Computed values

## Ag2MgS4Si in I-4, No. 82, +4.5% biaxial strain in the (001) plane
DFT-PBEsol results
strain component in the direction normal to (001): -6.719 %

## Y4PO4Cl in C2/m
DFT-PBE results
atomic volume: 18.1 A^3/atom

## Zr2Mo3C3Sn2 in P3m1
LAK results
electronic DOS in a window of about ±0.2 eV centered on the Fermi energy: 0.601 states/eV per atom

## CaCl4Mg in P2/m, No. 10
GLLB-SC results
calculated energy gap: 8.78 eV

## AgNO3 in R-3c
SevenNet-l3i5 (machine-learned potential) results
atomic volume: 14.0 A^3/atom
experiment: AgNO3 (Pbca): volume = 12.97 Å³/atom (diffraction)

## AsClTa in R3m, No. 160, at 1 GPa
rVV10 results
electronic DOS in a window of about ±0.2 eV centered on the Fermi energy: 0.467 states/eV per atom

## orthorhombic BF4Na
DFT-PBEsol results
formation energy: -2.97 eV/atom
experiment: formation enthalpy = -1844.7 kJ/mol (298 K)

## AuPd3In4 in P3m1
rSCAN results
electronic DOS in a window of about ±0.2 eV centered on the Fermi energy: 0.382 states/eV per atom

## tungstenite (S2W) in P63/mmc, No. 194
GFN1-xTB (tight binding) results
remark: doubtful: it relaxed to a cell whose proportions differ from the given one's by over 8%
elastic stiffness constant C33: 81.86 GPa
elastic stiffness constant C44: 12.38 GPa
ν (Hill average): 0.257

## CuLiO2 in C2/m, No. 12, at 10 GPa
PET-OMAD-S+D3(BJ) (machine-learned potential) results
lowest zone-centre optic mode frequency (negative when imaginary): 222.6 cm-1

## ordered ZnS0.5Se0.5 in Cm, No. 8
PET-OMAD-S (machine-learned potential) results
formation energy: -0.74 eV/atom

## Hf3O8Sn in P-43m, No. 215
PBE0 results
calculated energy gap: 6.51 eV